ScPd$_5$Ag$_2$ (I4/mmm) | MACE-MPA-0 (machine-learned potential) | atomic volume 16.5 A^3/atom
GaVO4 (C2/m) | r2SCAN+D3(BJ)-ATM | atomic volume 11.2 A^3/atom
ordered Li$_2$PbSn$_{0.5}$Ge$_{0.5}$S$_2$Se$_2$ (P2) | r²SCAN | atomic volume 23.3 A^3/atom
GeSi2N4 (Pm) | r²SCAN | atomic volume 11.0 A^3/atom
Mo$_4$Cr$_3$WMn$_4$Al$_4$ (P$\bar{4}$3m) | r²SCAN (remark: doubtful: the cell isn't fully relaxed) | atomic volume 13.5 A^3/atom
Ag$_2$Cu$_3$ (P4/mmm) | r²SCAN | atomic volume 13.8 A^3/atom
IrSn$_2$Pb$_2$ (Pnc2) | LAK | atomic volume 27.3 A^3/atom
PbSn5Se6 (C2/m) | mBEEF | atomic volume 27.6 A^3/atom
LiLuS$_2$ (I4$_1$/amd) | LDA | atomic volume 18.2 A^3/atom
Ta3Cr (P4/mmm) | GGA-PBEsol | atomic volume 16.0 A^3/atom
Cu3Au-type HfIr$_3$ | GGA-PBEsol | atomic volume 15.1 A^3/atom; vs experimental value: volume 15.23 Å³/atom (diffraction)
Ga$_3$As$_2$Sb (Cmc2$_1$) | r2SCAN+rVV10 | atomic volume 24.4 A^3/atom
TaWNb$_2$Si$_4$P$_4$ (I4mm) | PET-MAD-S 1.6 (machine-learned potential) | atomic volume 14.9 A^3/atom
ordered KAuSe$_{0.25}$S$_{1.75}$ (Imm2) | HSE06 | atomic volume 25.9 A^3/atom
rhombohedral lanthanum cobalt manganite | r²SCAN | atomic volume 11.6 A^3/atom
Hg6CdSeTeS5 (Cm, no. 8) | PET-OMat-S+D3(BJ) (machine-learned potential) | atomic volume 27.5 A^3/atom
zirconium ditelluride (C2/m) | HSE06 | atomic volume 26.4 A^3/atom
Co$_2$ZnSn$_4$ (R$\bar{3}$m) | r2SCAN+rVV10 | atomic volume 18.8 A^3/atom
MgSc$_2$Pd$_4$Sn (R$\bar{3}$m) | PET-MAD-S 1.6 (machine-learned potential) | atomic volume 17.2 A^3/atom
U$_2$RuC$_2$ (I4/mmm) | PET-OMat-S (machine-learned potential) | atomic volume 14.8 A^3/atom
Ag$_2$Cu$_7$ (C2/m) | EAM (force field) | atomic volume 13.1 A^3/atom
MgCd$_5$Te$_6$ (Cm) | r²SCAN | atomic volume 35.0 A^3/atom
ScSb$_3$Se$_4$Te$_2$ (Cm) | rev-vdW-DF2 | atomic volume 28.1 A^3/atom
MgCd$_3$Zn$_2$Te$_2$S$_4$ (Cm) | GGA-PBEsol | atomic volume 25.2 A^3/atom
PbSiGe$_6$ (I$\bar{4}$) | PET-OMat-S (machine-learned potential) | atomic volume 25.5 A^3/atom
BaCaBi (P4/nmm) | r2SCAN+rVV10 | atomic volume 38.5 A^3/atom
Fe4Rh5Zn (P4/mmm) | PET-OMat-S (machine-learned potential) | atomic volume 13.6 A^3/atom
Rh$_2$ZnPdBi$_8$ (I4/mmm) | optB88-vdW | atomic volume 28.0 A^3/atom
ordered Hg$_{0.2}$Zn$_{0.8}$S$_{0.6}$Te$_{0.4}$ (R3m) | GGA-PBEsol | atomic volume 23.9 A^3/atom
Ba$_2$SrPbO$_5$ (P$\bar{4}$2m) | GGA-PBEsol | atomic volume 19.9 A^3/atom
La2NBi (P4/nmm) | r²SCAN | atomic volume 27.8 A^3/atom
AgLiCdSiSe3S (P1) | HSE06 | atomic volume 23.9 A^3/atom